Simulation summary

With r2SCANh, we obtain for Ca$_{2}$CuO$_{3}$ (calcium copper oxide) (space group Immm, no. 71) a volume per atom of 12 Å^3/atom. As measured, it has a volume of 12.56 Å³/atom (diffraction).
Calculations on MgCr$_{2}$O$_{4}$ (magnesium chromium oxide) (space group Cmcm, no. 63) with DFT-PBE (remark: in its own antiferromagnetic order) yield a net magnetic moment μ of 0.0 μB/atom.
Calculations on CoP3 (space group Im-3) with r2SCAN+rVV10 yield an elastic constant C$_{33}$ of 350 GPa, an elastic constant C$_{44}$ of 126 GPa and an elastic constant C$_{66}$ of 126 GPa.
Calculations on ErPdSb (space group F-43m) with BLYP yield an elastic constant C$_{33}$ of 119 GPa, an elastic constant C$_{44}$ of 41.7 GPa and an elastic constant C$_{66}$ of 41.7 GPa.